We ran PET-OMAD-S (machine-learned potential) on Cu₂TiP₂ (space group P-3m1) (remark: without LO-TO splitting) and found that its highest-frequency Γ mode without LO–TO splitting is 348 1/cm.
We ran rMS-RPBEl on MgZnO₂ (space group P4/nmm) (under uniaxial strain of -1.5% in the [100] direction) and found that its average volume per atom is 9.9 Å³ per atom.
When Ca₂NCl (space group R-3m) is calculated with RPA@r²SCAN, the formation energy is -1.74 eV/atom.
We ran GGA-PBEsol on TiMo₃Si₂ (space group Fmm2) and found that its formation energy is -0.49 eV/atom.
We ran PBE0-1/3 on γ-P3N5 (space group Imm2) (at 8 GPa) and found that its computed bandgap energy is 5.76 eV. Measurements on P3N5 (amorphous) find an optical gap of 5.1 eV (film, approximate value).
We ran GGA-PBEsol on Sc3MgIn2 (space group P4/mmm) and found that its electrical resistivity at 300 K is 34.4 micro-ohm cm.
When NiAu₂Zn (space group P4/mmm) is calculated with AM05, the D(E) averaged from about 0.2 eV below to about 0.2 eV above EF is 0.272 states/eV per atom and the average electron speed at the Fermi level is 5.223 10⁵ m/s.
When InAl₃Te₄ (space group P6₃mc) is calculated with PET-MAD-S 1.6+D3(BJ) (machine-learned potential), the softest optical mode frequency at q = 0 (negative if unstable) is 11.98 1/cm.
We ran GGA-PBEsol on BaMg₂Sb₂ (space group P-3m1) and found that its average volume per atom is 31.6 Å³ per atom. Measurements on it find a volume of 31.92 Å³/atom (diffraction).
We ran MACE-MPA-0 (machine-learned potential) on Hf₂PdAl₃ (space group R-3m) and found that its softest optical mode frequency at q = 0 (negative if unstable) is 94.34 1/cm.
We ran r²SCAN on Hg₂SeS (space group Cmmm) and found that its average volume per atom is 29.2 Å³ per atom.
When InAl5N4Sb2 (space group R3) is calculated with PET-OMat-S (machine-learned potential), the bulk elastic modulus is 79 GPa.